First-principles data

crystal, space group, case, functional, remark, result, observed
Sb8Te3Se2S7, Pm, -, PBE+D3(BJ), -, "orientationally averaged effective hole mass (harmonic average) 0.797 m_e; energy of mixing ΔE_mix (reference states: Sb8Se5S7 and Sb8Te5S7, both in space group Pm) 1.161 meV atom⁻¹", -
tetragonal GeO2, -, "O-site P (P_O), 1 in 16", DFT-PBEsol, -, lattice parameter along the a axis 4.557 angstrom; c-axis lattice parameter 2.939 angstrom; average of the 3 shortest interatomic distances from the doping site 2.183 angstrom; relative variation of the volume per atom 7.856 %, -
HfTiN (010) surface, Cmmm, 14.9 Å film, MACE-MPA-0 (machine-learned potential), -, E_surf 2.3 J m-2, -
Sr4HfTiNb2O12, I4/mmm, -, PBEsol+U, -, D(E) averaged from about 0.4 eV below to about 0.4 eV above E_F 0.196 states/eV per atom, -
YHoN2, P4/mmm, -, DFT-PBEsol, -, computed energy gap 0.0 eV, -
Hf2TiN3, Immm, "(001) surface, 18.7 Å film", vdW-DF2, doubtful: it includes the strain energy of another functional's geometry, E_surf 2.4 J m-2, -
GeSi3C3Sn, Cm, -, DFT-HSE06, -, computed energy gap 0.5 eV, -
FeMoSi2, P21, -, DFT-PBE, -, D(E) averaged from about 0.2 eV below to about 0.2 eV above E_F 0.755 states/eV per atom; spin polarisation near the Fermi level 0.99 %; maximum atom-resolved spin moment 0.661 μ_B, -
CdMg2ZnO4, Amm2, "Al substituting for Zn, 1 in 4", MACE-MPA-0 (machine-learned potential), -, ΔE_sub -3.1 eV, -
ZnP2, -, "(001)-oriented film, about 14 Å thick, with As for the outermost P", PBE0@PBE, -, computed min. direct gap 3.141 eV, -
WMoN2, P63/mmc, "C substituting for N, 1 in 16", DFT-PBEsol, -, lattice parameter along the a axis 2.843 angstrom; c-axis lattice parameter 11.38 angstrom; average of the 6 shortest interatomic distances from the doping site 2.157 angstrom; relative variation of the volume per atom 0.198 %, -
CoIr, P4/mmm, -, DFT (LDA), -, D(E) averaged from about 0.4 eV below to about 0.4 eV above E_F 1.377 states/eV per atom; spin polarisation near the Fermi level -1.87 %; maximum atom-resolved spin moment 0.586 μ_B; Voigt–Reuss–Hill shear modulus 199.1 GPa; isotropic Young's modulus in the Voigt–Reuss–Hill (VRH) scheme 502.1 GPa; Poisson's ratio (Voigt–Reuss–Hill average) 0.261, -
InSe, Pnnm, "(001) surface, 4.1 Å film", PBEsol+D3(BJ), -, electron affinity χ 4.2 eV, "InSe (layered, R3m): electron affinity 4.45 eV (few layers)"
Sn2SiGeO8, Immm, -, DFT (LDA), -, "orientationally averaged effective hole mass (harmonic average) 1.300 m_e; energy of mixing ΔE_mix (reference states: SnGeO4 and SnSiO4, both in space group Cmmm) 3.114 meV atom⁻¹; largest normal-mode wavenumber at the simulation cell's Brillouin-zone center 816.1 cm-1", -
Ti2N2O (110) surface, Cmc2_1, 20.5 Å film, SevenNet-0 (machine-learned potential), -, E_surf 0.9 J m-2, -
SnS2, I-42d, "(110) surface, 13.0 Å film", HSE06@PBE, -, electron affinity χ 4.8 eV, SnS2 (P-3m1): electron affinity 4.2 eV